crystal & space group & theory & remark & result & observed \\
\hline
hexagonal AlCu & P-6m2 & EAM (force field) & doubtful: it relaxed to a cell whose proportions differ from the given one's by over 8% & average volume per atom 14.3 Å³/atom & AlCu (C2/m): volume = 14.03 Å³/atom (diffraction) \\
orthorhombic ZrHfN & Pmn2$_{1}$ & RPBE & doubtful: it includes the strain energy of another functional's geometry & heat of formation -1.13 eV/atom & - \\
tetragonal GeSi$_{3}$O$_{8}$ & P-4 & PET-OMAD-S (machine-learned potential) & - & average volume per atom 15.3 Å³/atom & - \\
TiZrCrN3 & I4mm & SevenNet-0 (machine-learned potential) & without LO-TO splitting & highest-frequency Γ mode without LO–TO splitting 547 cm-1 & - \\